Formula, Symmetry, Case, Theory, Remark, Result, expt.
InBi, -, "(100) film, roughly 10 Å in thickness, outermost Bi sites occupied by P", RPBE, -, work function 4.2 eV, -
RhGe, Pnma, "(100) surface, 5.7 Å film", GGA-PBEsol, -, work function 4.9 eV, -
parkerite-type Pd3Bi2Se2, -, -, PW91, doubtful: it includes the strain energy of another functional's geometry, formation energy -0.4 eV per atom, -
Janus SnSSe, -, "sheet, number of layers: 5", PBE+D3(BJ), -, cleavage energy 0.4 J/m², -
CrF3, R-3c, "neutral vacancy on the fluorine sublattice, 32-atom supercell", GGA-PBE, -, mean outward shift of the defect site's first shell of neighbours 0.019 Å; largest shift of a host atom 0.083 Å, -
Pb3Si3N8, P-6, -, GGA-PBEsol, -, calculated band gap 0.0 eV, -
TaNbRu2, P4/mmm, "W substituting for Ta, 1 in 8", RPBE, -, density of states within about 0.4 eV of the Fermi level 0.864 states/eV per atom, -
NbWMo, Fmm2, "(010) surface, 4.5 Å film", GGA-PBEsol, -, density of states within about 0.2 eV of the Fermi level 1.046 states/eV per atom, -
Cs2PtC2, P-3m1, "neutral Cs vacancy, 30-atom cell", GGA-PBE, -, net spin moment of the cell 1 μB; largest spin moment on one atom 0.103 μB, -
Al4As3P, Pm-3m, -, GGA-PBE, -, volume 18 Å³ per atom, -
Fe2CoNiB4, Pm, "substitutional copper impurity at the iron site (site 1 of 2), 25% Cu doping", GGA-PBEsol, -, lattice constant a 3.925 Å; lattice constant b 3.019 Å; lattice constant c 5.222 Å; mean distance from the doped site to its 7 nearest neighbours 2.157 Å; change in volume per atom 0.994 %, -
TaNbW2S8, -, "neutral vacancy on the tungsten sublattice in a sheet, 36-atom supercell", GGA-PBE, doubtful, density of states within about 0.4 eV of the Fermi level 0.501 states/eV per atom, -
Cs2Zn2Cl3Br3, P-6m2, -, PBE0, -, calculated band gap 5.5 eV, -
SnSiGe2 (11-20), R3m, "hydrogen-terminated film, 6.3 Å thick", GGA-PBE, -, ionization energy 4.7 eV, -
CuPt-ordered InGaP2, R3m, "(11-20) surface, 6.0 Å film", HSE06@PBE, -, calculated band gap 1.1 eV, "bulk InGaP2 (CuPt-ordered, R3m): band gap = 1.8 eV (298 K, spontaneously ordered sample, approximate value)"
GaAl2N3, Cmc21, "neutral vacancy on the aluminum sublattice (site 1 of 2), 48-atom supercell", GGA-PBEsol, -, mean outward shift of the defect site's first shell of neighbours 0.199 Å; largest shift of a host atom 0.205 Å, -
zinc-blende AlP, F-43m, "(110) surface, 9.6 Å film", LDA, -, surface energy 1.1 J/m², -
BaCa2Sb2 (11-20), P-3m1, 7.6 Å slab, LDA, -, ionization energy 4.0 eV, -
wurtzite MgTe, -, "substitutional gallium impurity at the magnesium site, sublattice concentration 1/18", GGA-PBE, doubtful, net spin moment of the cell 0.499 μB; largest spin moment on one atom 0.112 μB, -
YZrCo6B4, P6/mmm, -, MACE-MPA-0 (machine-learned potential), -, volume 11 Å³ per atom, -
HfTa3, Cmmm, -, LDA, -, density of states within about 0.2 eV of the Fermi level 1.481 states/eV per atom, -
SrHfTa2O8, Cm, -, revPBE, doubtful: it includes the strain energy of another functional's geometry, formation energy -2.9 eV per atom, -
InP, -, -, PET-MAD-S 1.6+D3(BJ) (machine-learned potential), -, shear modulus (Hill average) 29.64 GPa; Young's modulus (Hill average) 77.42 GPa; elastic constant C11 90.76 GPa; elastic constant C12 54.38 GPa; elastic constant C44 41.11 GPa; Poisson's ratio (Hill average) 0.306, "shear modulus = 33 GPa, Young's modulus = 89 GPa, C11 = 102.2 GPa (zinc blende, 300 K), C12 = 56.1 GPa, C44 = 44.2 GPa (zinc blende, 300 K), Poisson's ratio = 0.36"
CdGeN2, P3m1, "(11-20) surface, 4.9 Å film", GGA-PBEsol, -, calculated smallest direct gap 0.291 eV, -
In3GaSe4, P3m1, "neutral vacancy on the selenium sublattice (site 3 of 4), 32-atom supercell", HSE06@PBE, "doubtful: the step to a band edge, which was taken from another method's bands, may not hold here", calculated widest gap near the Fermi level 0.809 eV; calculated gap between filled and empty levels 0.809 eV, -
TiGa3, Pm-3m, "neutral gallium-on-titanium antisite defect, 32-atom supercell", r²SCAN, -, mean outward shift of the defect site's first shell of neighbours -0.009 Å; largest shift of a host atom 0.009 Å, -
TaW2MoN4 (11-20), P3m1, 5.7 Å slab, GGA-PBE, -, surface energy 2.3 J/m², -
Sn4SSe7, Pm, "sheet, layer number N = 1", PBE+D3(BJ), doubtful, ionization energy 6.0 eV, -
rock-salt SrO (110), -, 3.6 Å slab, r²SCAN, -, calculated band gap 2.2 eV, bulk SrO (Fm-3m): band gap = 5.77 eV
TiTaNbC3, P2/m, "neutral niobium-on-tantalum antisite defect, 24-atom supercell, elemental reference states", MACE-MPA-0 (machine-learned potential), -, formation energy 0.3 eV, -
ZnSiS3, R3m, "sheet, layer number N = 1", PBE+D3(BJ), -, formation energy -0.5 eV per atom, -
Sn4Ge4Se7Te, Pm, "neutral tellurium-on-germanium antisite defect (site 2 of 4), 32-atom supercell", rVV10, -, mean outward shift of the defect site's first shell of neighbours 0.210 Å; largest shift of a host atom 0.680 Å, -